DFT results

C₁₀H₁₆ClN in P2₁, no. 4; r2SCAN with spin–orbit coupling; spin splitting ΔE_VB: 0.00 meV; magnitude of the conduction-band spin splitting: 0.00 meV
LaHfGe in I4/mmm, no. 139; r2SCAN meta-GGA; absorption cross section per unit volume of a small sphere in water from 400 to 700 nm: 15 μm²/μm³; absorption cross section per unit volume of a small sphere in water from 700 to 1350 nm: 5.4 μm²/μm³
Ba₅GeSi₂ in I4/mcm, no. 140; r2SCAN meta-GGA; reflectance (λ = 450 nm): 36 %; reflectance (λ = 550 nm): 46 %; reflectance (λ = 633 nm): 44 %; reflectance (λ = 650 nm): 44 %
NaFe₃(CO₃)₄ in R32, no. 155; HSE06 hybrid DFT; maximum absolute site-projected moment within Fe spheres: 3.72 μ_B
BaZrS₃ in C2/m, no. 12; r2SCAN+rVV10; average Ba Bader charge: 1.56 e; average Zr Bader charge: 2.15 e; average S Bader charge: -1.24 e
Rb₂BaMnI₆ in R3̄, no. 148; r2SCAN+U+rVV10; heat of formation: -1.51 eV per atom
C₁₄H₈N₆Ni₂ in C2/c, no. 15; r2SCAN+rVV10; elastic modulus c44: 9.0 GPa; elastic modulus c55: 28.6 GPa; elastic modulus c66: 13.2 GPa; elastic modulus c15: -15.9 GPa; elastic modulus c25: -1.6 GPa; elastic modulus c35: -8.7 GPa
Ca3BiN in P63/mmc; r2SCAN+rVV10; electron band mass: 0.19 m_e
HgCd₂S₃ in Cc, no. 9; r2SCAN+rVV10; density-of-states mass of conduction electrons: 0.11 m_e; N_c at 300 K: 9.2e+17 cm⁻³; splitting between the lowest and second-lowest conduction bands: 1.73 eV; effective mass of a hole (m*_h): 0.82 m_e; hole density-of-states effective mass: 1.9 m_e; effective density of states in the valence band at 300 K: 6.7e+19 cm⁻³
Y₆RuBr₁₀ in P1̄, no. 2; HSE06 hybrid DFT; theoretical band gap: 0.67 eV
Cs2BeCrSe4 in Fddd; r2SCAN+rVV10; magnetic Curie temperature: 5.0 K; mean-field ordering temperature: 6.6 K; Curie–Weiss θ: 6.6 K; spin-wave bandwidth: 3.2 meV; spin-wave stiffness: 15 meV Å²; exchange stiffness constant A_ex: 0.05 pJ/m
Rb₂BaPt₂(CN)₈ in P4/mmm, no. 123; r2SCAN meta-GGA; V/N: 20.3 Å^3/atom; vs experiment: volume = 20.13 Å³/atom (298 K, diffraction)
Zr₆RuGe₂ in P6̄2m, no. 189; r2SCAN meta-GGA; magnitude of C_Q(Ge): 24.7 MHz; position of the highest-frequency peak in the germanium NQR spectrum: 4.12 MHz
K₂NpI₆ in R3̄, no. 148; r2SCAN+rVV10; in-plane (ab) hole effective mass: 9.6 m_e; effective mass of holes in the c direction: 9.4 m_e
MgMnSi₂O₆ in C2/c, no. 15; HSE06 hybrid DFT; maximum absolute site-projected moment within Mn spheres: 4.21 μ_B
NbV₂Ga₂ in P4/mbm, no. 127; r2SCAN meta-GGA; V/N: 15.1 Å^3/atom
TiV₄W₅ in P4/mmm, no. 123; r2SCAN meta-GGA (remark: metallic, and in good metals electrons carry most of the heat); bulk modulus divided by modulus of rigidity: 4.75; longitudinal wave velocity: 4.84 km/s; speed of sound (transverse waves): 1.96 km/s; average elastic wave velocity v_m: 2.22 km/s; Debye temp.: 270 K; κ_ph,min: 0.81 W m⁻¹ K⁻¹
K₂MnCr₂Se₆ in C2/m, no. 12; r2SCAN+rVV10; on-site magnetic moment m_Mn: 3.37 μ_B; on-site magnetic moment m_Cr: 2.91 μ_B
Cd₂ZnSe₃ in Imm2, no. 44; r2SCAN+rVV10; mean Bader atomic volume of cadmium: 21.8 Å^3; mean Bader atomic volume of zinc: 14.9 Å^3; mean Bader atomic volume of selenium: 33.0 Å^3
Ba₂PdAuIn₄ in Amm2, no. 38; r2SCAN meta-GGA; CIE L*: 77; CIELAB a* (+ red, − green): -1; b* (CIELAB color): 1; CIE 1976 a,b chroma: 2
La2Pd3Zn2 in Cmcm; r2SCAN meta-GGA; reflectance (λ = 450 nm): 47 %; reflectance (λ = 550 nm): 48 %; reflectance (λ = 633 nm): 53 %; reflectance (λ = 650 nm): 55 %
Ca8RhSn2 in C2/m; r2SCAN meta-GGA; V/N: 30.7 Å^3/atom
YMgPt₂P₂ in P6₃/mmc, no. 194; r2SCAN meta-GGA; V_zz at the P nucleus: -1.75 ×10²¹ V/m²; η_Q(P): 0.00
BaAgB₉O₁₅ in R3c, no. 161; r2SCAN shifted to the HSE06 gap; direct absorption onset at α = 1 μm⁻¹: 6.32 eV; theoretical blueshift of the absorption onset from the bandgap: 0.50 eV; direct absorption onset at α = 10 μm⁻¹: 8.14 eV; linear absorption coefficient (direct transitions, 589 nm): 0.00 per μm; maximum theoretical PV efficiency for a 0.5-micrometer-thick absorber (direct absorption only): 0.0 %